Zn<sub>2</sub>In<sub>2</sub>S<sub>5</sub> (R3m) / HSEsol / cell volume per atom: 21.5 A^3/atom; vs measured: volume 22.00 Å³/atom (diffraction)
orthorhombic Cr<sub>7</sub>C<sub>3</sub> / PBE / magnetization M: 0.00 Bohr magnetons per atom
Ruddlesden-Popper Sr<sub>2</sub>TiO<sub>4</sub> (I4/mmm) / PBE (remark: without LO-TO splitting) / top zone-centre optical mode: 537 cm^-1; vs measured: highest zone-centre phonon 578 cm⁻¹ (powder, Raman)
Mg<sub>3</sub>Sb<sub>2</sub> (P-3m1) / HSEsol / lattice parameter a: 4.540 angstrom / unit cell dimension c: 7.161 angstrom; vs measured: a = 4.568, c = 7.229 Å (α)